Compound  Space group  Method  Result  measured
MnTi3N4 (manganese titanium nitride)  Pm-3m  DFT-PBEsol  compression modulus 283 GPa  -
intermetallic Mn2PtAl  I-4m2  DFT-r2SCAN  volume 14.3 Å^3/atom  -
SrRu2S5 (strontium ruthenium sulfide)  Pmn21  DFT-r2SCAN  volume 18.2 Å^3/atom  -
CoFe2In3AlO10  R3m  r²SCAN+U  stabilisation energy of spiral magnetic order with respect to the lowest-energy collinear order 9.0 meV per magnetic atom; spin rotation per unit length along the spiral propagation direction 361 ° per nm; spin-spiral period length 2π/q 10 Å; angle away from parallel or antiparallel alignment for the spiral's nearest rotating spins 60 deg  -
Zn2V2O7 (zinc vanadium oxide)  P-1  DFT-r2SCAN  compression modulus 82 GPa  Zn2V2O7 (C2/c): bulk modulus 58 GPa (powder, synchrotron XRD under pressure)
intermetallic NiPd2  Immm  DFT-PBEsol  largest atomic magnetic moment 0.89 μ_B; saturation magnetization 0.43 T; absolute value of the spin polarization at E_F 81 %; E(lowest non-FM order) − E(FM) 36 meV per magnetic atom  -
Mg2VO3  Ibam  the RPA on the spins' coupling (on r²SCAN+U's orbitals)  FM stabilisation energy in the random-phase approximation (RPA) -213 meV per magnetic atom  -
Sc2S5  C2  r²SCAN+rVV10  volumetric mass density 3.04 g cm⁻³; E_hull (compound itself excluded from the hull) 192 meV per atom; cohesive energy per atom 4.79 eV/atom  -
W2MoN5  C2221  DFT-r2SCAN  magnetization M 0.00 μ_B/atom  -
As2MgSe6Zr  P-1  r²SCAN+rVV10  calculated energy gap 0.44 eV  -
CuWNO6  P-1  r²SCAN+rVV10  largest atomic magnetic moment 0.66 μ_B; saturation magnetization 0.00 T; E(lowest non-FM order) − E(FM) -10 meV per magnetic atom  -
BaIn2RuO6 (barium indium ruthenium oxide)  R3  DFT-r2SCAN  ΔH_f -1.89 eV/atom  -